First-principles data

We ran r2SCAN with the gap of HSE06, with independent particles on monoclinic BiAuO₂ (P2₁/m) and found that its largest principal static electronic refractive index n(0) is 2.56 and its effective single-oscillator energy is 5.5 eV.

When tetragonal zinc antimonate (P4₂/mnm) is calculated with HSE06 hybrid DFT, the theoretical direct band gap is 2.77 eV. As measured, it has a band gap of 3.35 eV (powder, UV-vis diffuse reflectance).

When Sr2ZnOsO6 (I4/m) is calculated with r2SCAN meta-GGA, the formation enthalpy is -2.15 eV/atom.

When the (201) monoclinic Ti₃TaN surface (Pm) is calculated with r2SCAN meta-GGA, the γ_surf is 2.25 J/m^2.

When Mn3FeS6 (R-3) is calculated with r2SCAN meta-GGA, the phonon mean free path at 50% cumulative lattice thermal conductivity at 300 K (BTE, r2SCAN) is 17.4 nm and the four-phonon contribution to the total scattering rate of heat-carrying phonons at 300 K (r2SCAN) is 5.31 %.

We ran r2SCAN meta-GGA on the (213̄0) hexagonal ScFe₃Si₂ surface (P6/mmm) and found that its γ_surf is 2.34 J/m^2.

We ran r2SCAN+rVV10 on tetragonal SrLa₂Te₄ (I4̄2d) and found that its ρ is 6.29 g/cm³, its energy relative to the most stable decomposition products is -1 meV atom⁻¹ and its atomization energy per atom is 4.85 eV/atom.

When orthorhombic SbAsSe₃ (Pnma) is calculated with r2SCAN+rVV10, the shear modulus μ is 17 GPa and the modulus of elasticity in tension is 43 GPa.

When the (011̄2) rhombohedral InCr(BO₃)₂ surface (R3̄) is calculated with r2SCAN+U, the γ_surf is 1.23 J/m^2.

We ran r2SCAN+rVV10 on tetragonal MnGa₂ (P4/mmm) and found that its volume per atom is 16.1 Å³/atom.

We ran r2SCAN+U with the gap of HSE06, with independent particles on rhombohedral CoAl₃O₆ (R3) and found that its imaginary refractive index k of the film at 248 nm is 0.33 and its film RI at 248 nm is 2.59.

We ran r2SCAN meta-GGA on the (013) orthorhombic NbCoAs surface (Pnma) and found that its work function φ is 4.13 eV.

We ran r2SCAN+U on the (110) cubic Cs₃MoF₆ surface (Fm3̄m) (remark: perhaps lowered by a distortion) and found that its γ_surf is 0.26 J/m^2.

When trigonal Na₂PdC₂ (P3̄m1) is calculated with HSE06 hybrid DFT, the volume per atom is 18.2 Å³/atom.

We ran Boltzmann equation in r2SCAN, with S's mass set to 128 on rhombohedral Sc₂SiS (R3̄m) (temperature: 300, grain: 20, mass of: S, mass: 128.0) (remark: without scattering by electrons; metallic, and in good metals electrons carry most of the heat; the lattice part leaves out scattering by electrons, so may be too high) and found that its κL along b at 300 K (r2SCAN, phonon BTE, modified mass for one element) is 8.90 W m⁻¹ K⁻¹, its κL along c at 300 K (r2SCAN BTE, mass of one atomic species changed) is 9.74 W m⁻¹ K⁻¹ and its mean phonon thermal conductivity κph for 20 nm grains at 300 K from the Boltzmann transport equation with r2SCAN force constants and an altered mass for one atomic species is 4.40 W m⁻¹ K⁻¹.

We ran HSE06 hybrid DFT on Cd4BeS5 (I-4) and found that its lattice thermal conductivity along the a axis at 300 K from the Boltzmann transport equation with HSE06 is 7.04 W m⁻¹ K⁻¹, its BTE-calculated LTC along the b axis at 300 K using HSE06 is 7.04 W m⁻¹ K⁻¹, its lattice thermal cond. κ_latt ∥ c (T = 300 K, HSE06, Boltzmann eq.) is 5.95 W m⁻¹ K⁻¹, its cutoff MFP giving half of the total lattice thermal conductivity at 300 K by the BTE with the HSE06 hybrid functional is 208.3 nm, its orientation-averaged phonon thermal conductivity at 300 K excluding phonon-isotope scattering (BTE with the HSE06 hybrid functional) is 6.84 W m⁻¹ K⁻¹ and its relative contribution of four-phonon processes to the scattering of heat-carrying modes at 300 K, from the Boltzmann transport equation with HSE06 is 12.5 %.

When monoclinic Ca₄Cu₂O₇ (P2₁/c) is calculated with r2SCAN+U, the shear modulus μ is 60 GPa and the modulus of elasticity in tension is 153 GPa.

We ran r2SCAN meta-GGA on monoclinic LiMnTiO₄ (C2/c) (remark: without LO-TO splitting) and found that its highest Γ-point phonon frequency is 653 1/cm.

When beta-germanium nitride is calculated with PBEsol, of the electrons alone, at long wavelengths, the index of refraction is 2.277 and the optical birefringence is 0.026. In the lab, Ge3N4 (Fd-3m) shows a refractive index of 2.4 (Brillouin scattering combined with laser ultrasonics).

When triclinic aluminium vanadate (P1̄) is calculated with r2SCAN+U, the ρ is 3.33 g/cm³ and the energy relative to the most stable decomposition products is -32 meV atom⁻¹.

We ran r2SCAN meta-GGA on tetragonal Zr₃SiO₈ (I4̄2m) and found that its largest e33 over all crystal orientations is 2.62 C m⁻², its g33,max is 208.5 mV m/N, its hydrostatic piezoelectric coefficient dh is 0.0 pC/N, its maximum thickness-extensional electromechanical coupling k_t² is 11.6 %, its maximum thickness-shear mode (TSM) coupling k² is 85.5 % and its largest transverse piezoelectric stress coefficient e31,f of a film clamped in plane is 9.99 C m⁻².

We ran Boltzmann equation in the hybrid HSE06 on rhombohedral NdAgO₂ (R3̄m) and found that its proportion of lattice thermal conductivity due to interband phonon tunnelling at 300 K (Boltzmann transport, HSE06) is 0.83 %, its lattice thermal conductivity anisotropy κ_max/κ_min at 300 K (HSE06) is 1.37, its smallest principal value of the lattice thermal conductivity tensor at 300 K (HSE06) is 13.45 W m⁻¹ K⁻¹, its mean fractional phonon linewidth ⟨Γ/ω⟩ at T = 300 K from HSE06 is 1.6 % and its direction-averaged lattice thermal conductivity κ_lat at 300 K from the HSE06 phonon BTE is 15.11 W m⁻¹ K⁻¹.

We ran r2SCAN meta-GGA on the (201) orthorhombic Sc₂Pt surface (Pnma) and found that its γ_surf is 1.41 J/m^2.

When 1T-platinum ditelluride is calculated with r2SCAN+D4, the shear modulus μ is 34 GPa and the modulus of elasticity in tension is 84 GPa.

When tetragonal ScNi₂Si₃ (I4/mmm) is calculated with r2SCAN meta-GGA, the bulk modulus K is 150 GPa.

We ran r2SCAN meta-GGA on KPd5As3 (Cmcm) and found that its r2SCAN plasma frequency is 2.67 eV, its 300 K resistivity of 8-nm-wide square nanowires calculated with the r²SCAN functional is 93.8 μΩ-cm, its Ziman resistivity ρe-ph at T = 77 K (r²SCAN) is 14.96 μΩ-cm, its Drude mean free time of electrons at 300 K from the r2SCAN functional is 8.7 fs, its temperature coefficient of resistivity (TCR) due to electron-phonon scattering at 300 K, calculated with r2SCAN is 0.350 % per K and its r2SCAN electrical resistivity anisotropy ratio (max/min) is 1.17.

We ran HSE06 hybrid DFT on monoclinic Ba₂CaP₂ (P2₁/c) and found that its lattice contribution to the thermal conductivity at 300 K, maximum over all directions (Boltzmann transport, HSE06) is 0.93 W m⁻¹ K⁻¹.

When YNiSi2 (Cmcm) is calculated with r2SCAN meta-GGA, the formation enthalpy is -0.87 eV/atom.

We ran G0W0 from r2SCAN on orthorhombic LuOs₂Al₁₀ (Cmcm) and found that its G0W0 electron lifetime at 2 eV is 13.3 fs, its mean free path for inelastic scattering of 2 eV electrons at the G0W0 level is 4.3 nm, its mean free path for inelastic scattering of 5 eV electrons at the G0W0 level is 0.9 nm, its G0W0 hole lifetime at 2 eV is 9.3 fs and its hole λ_inel (2 eV, G₀W₀) is 2.74 nm.

We ran HSEsol on monoclinic Mg₂HgTe₃ (Cc) (remark: without LO-TO splitting) and found that its highest Γ-point phonon frequency is 268 1/cm.

When tetragonal IrPt₂Au (P4/mmm) is calculated with r2SCAN, from the Fermi surface, the average plasma frequency is 5.61 eV.

When cubic ordered Cu₃Ta₀.₅Nb₀.₅Se₄ (F4̄3m) is calculated with Boltzmann equation in r2SCAN, the proportion of κL due to wave-like phonon tunnelling at 300 K (Boltzmann equation, r2SCAN) is 2.12 %, the κL anisotropy (max/min) at 300 K from the r²SCAN phonon BTE is 1.00, the lowest directional κL at 300 K (r2SCAN, phonon BTE) is 5.76 W m⁻¹ K⁻¹, the r2SCAN average phonon linewidth-to-frequency ratio at 300 K is 1.9 % and the directionally averaged lattice contribution to the thermal conductivity at 300 K (DFT, r2SCAN) is 5.76 W m⁻¹ K⁻¹.